We ran WC on tetragonal Mg2ScSn [P4/mmm] ((001) plane strained biaxially by +2.4%) and found that its lowest optical phonon frequency at Γ (imaginary shown as negative) is 141.8 1/cm.
When CdInGaTe2S2 [P1] is calculated with PBE0, the computed Eg is 2.5 eV.
We ran r2SCAN on AuP2 [P21/c] and found that its avg. NN distance at the Au site (5 neighbors) is 2.689 Å.
When rhombohedral platinum trifluoride (PtF3) [R-3c] is calculated with BLYP, the V/N is 15 Å³/atom.
When monoclinic Ca2PbBr6 [C2/m] is calculated with LDA, the computed Eg is 3.2 eV.
When orthorhombic ScAg [Cmcm] is calculated with PBEsol, the lowest optical phonon frequency at Γ (imaginary shown as negative) is 88.60 1/cm.
We ran SOGGA on cubic LiBa2NbO6 [Fm-3m] and found that its polycrystalline longitudinal elastic wave velocity vl is 4.760 km/s, its speed of sound (shear waves, polycrystal) is 2.360 km/s and its Debye temperature (elastic) is 332.1 K.
We ran PBEsol on ZnInF6 [R-3] (+1.8% shear strain between [0001] and [1-100]) (remark: without LO-TO splitting) and found that its maximum zone-center phonon frequency (no LO-TO splitting) is 537 1/cm.
We ran r2SCAN on tetragonal CaTl2SnSe4 [I-42m] and found that its hole effective mass mh* harmonically averaged over directions is 0.454 mₑ.
When B20 PtAl [P213] (+1.2% uniaxial strain along [111]) is calculated with PBEsol, the lowest optical phonon frequency at Γ (imaginary shown as negative) is 97.07 1/cm.
When rhombohedral B2PSb [R3m] ((0001) plane strained biaxially by +3%) is calculated with r2SCAN, the lowest optical phonon frequency at Γ (imaginary shown as negative) is 155.4 1/cm, the lattice thermal conductivity (κxx + κyy + κzz)/3 at room temperature is 89.69 W/(m·K), the κph(300 K) perpendicular to the c axis is 88.34 W/(m·K), the c-axis lattice thermal conductivity at room temperature is 92.39 W/(m·K) and the average κL at room temperature (isotopically pure) is 97.95 W/(m·K).
When trigonal ScCu2InO4 [P-3m1] is calculated with LDA, the V/N is 13 Å³/atom.
We ran r2SCAN on α-SnS [Pnma] and found that its V/N is 26 Å³/atom. Experimentally, it has a volume of 24.31 Å³/atom (diffraction).
When monoclinic VTaGe4 [C2/m] (under an applied pressure of 10 GPa) is calculated with LDA, the average DOS within approximately ±0.2 eV of the Fermi level is 0.325 states/eV per atom.
When LaAuSi2 [R-3m] is calculated with PBEsol, the lowest optical phonon frequency at Γ (imaginary shown as negative) is 97.90 1/cm, the phonon-limited in-plane resistivity ρab at room temperature is 41.14 micro-ohm cm, the phonon contribution to the c-axis resistivity at room temperature is 47.60 micro-ohm cm, the EPC constant λ is 0.283 and the electron MFP at room temperature is 11.18 nm.
We ran MACE-MPA-0 (machine-learned potential) on trigonal Be3Mn3Se4Te2 [P3m1] (remark: not the ground state) and found that its shear modulus (VRH average) is 15.08 GPa, its aggregate Young's modulus Y (VRH) is 40.69 GPa, its stiffness matrix element C11 is 59.70 GPa, its stiffness matrix element C12 is 23.32 GPa, its stiffness matrix element C13 is 37.04 GPa and its stiffness matrix element C33 is 120.6 GPa.
When triclinic CuAlCOCl4 [P-1] (-0.5% [100] uniaxial strain) is calculated with PET-OMat-S+D3(BJ) (machine-learned potential) (remark: without LO-TO splitting), the maximum zone-center phonon frequency (no LO-TO splitting) is 2123 1/cm.
We ran PBEsol on rhombohedral CuCNTe [R3m] and found that its CBM effective mass is 0.67 mₑ.
When tetragonal LuMgNO [P4/mmm] ((110) plane strained biaxially by +3%) is calculated with r2SCAN, the lattice parameter a is 3.287 Å, the c lattice constant is 4.598 Å, the D_calc is 7.670 g/cm3, the mean nearest-neighbor separation is 2.272 Å, the minimum first-shell coordination distance d_min of Mg is 2.272 Å and the distance from magnesium to the furthest atom in its first coordination sphere is 2.375 Å.
We ran PBEsol on orthorhombic BaYAgSSe2 [Cmcm] (remark: without LO-TO splitting) and found that its maximum zone-center phonon frequency (no LO-TO splitting) is 258 1/cm.
We ran HSE06 on Li2AuCl [Fm-3m] and found that its computed min. direct gap is 1.282 eV.
When CoPtNi [Imm2] is calculated with PBEsol+SOC, the average DOS within approximately ±0.2 eV of the Fermi level is 0.999 states/eV per atom, the maximum atom-resolved spin moment is 1.790 μ_B and the maximum on-site orbital magnetic moment (absolute value) is 0.064 μ_B.
When LN-type zinc metastannate (+1.5% [0001] uniaxial strain) is calculated with SevenNet-l3i5 (machine-learned potential), the E(ε) − E(0) is 1.421 meV/atom and the σ (uniaxial, tension positive) is 2.603 GPa.
When cubic BaSrAgBi [F-43m] ((111) plane strained biaxially by +4.5%) is calculated with PBEsol, the V/N is 35 Å³/atom.
When orthorhombic CsRbPb2I6 [Pmn21] is calculated with r2SCAN, the hole effective mass mh* harmonically averaged over directions is 0.922 mₑ, the shear modulus (VRH average) is 6.28 GPa, the aggregate Young's modulus Y (VRH) is 16.22 GPa, the isotropic Poisson ratio (VRH) is 0.293 and the polycrystalline longitudinal elastic wave velocity vl is 2.049 km/s.
When tetragonal LaYRu2Si2 [P4mm] is calculated with PBEsol+DMFT, the largest lasting magnetic moment of any d shell in the paramagnetic regime is 0.084 μ_B, the maximum short-time (τ = 0) d-shell moment is 1.436 μ_B and the quasiparticle mass enhancement factor m*/mb is 1.042.
When wurtzite AlP [P63mc] (at 0.5 GPa) is calculated with HSE06, the computed Eg is 2.7 eV. Experimentally, AlP (phase not stated) at ambient pressure has a band gap of 2.5 eV (rounded value).
When monoclinic InGa3SbAs3 [Pm] is calculated with LDA (remark: doubtful: it includes the strain energy of another functional's geometry), the E_f is -0.2 eV atom⁻¹.
When Cs2SiCl5I [I4mm] is calculated with PET-MAD-S 1.6+D3(BJ) (machine-learned potential) (remark: without LO-TO splitting), the maximum zone-center phonon frequency (no LO-TO splitting) is 406 1/cm.
When trigonal La3Sb2Te [P-3m1] (lattice parameters set to Y3Sb2Te values) is calculated with LDA, the average DOS within approximately ±0.2 eV of the Fermi level is 0.290 states/eV per atom.
When rhombohedral Mg2Zn5O7 [R3m] is calculated with PBEsol, the V/N is 12 Å³/atom.
We ran PBEsol on tetragonal CaMgCu [I4mm] (remark: without LO-TO splitting) and found that its maximum zone-center phonon frequency (no LO-TO splitting) is 241 1/cm.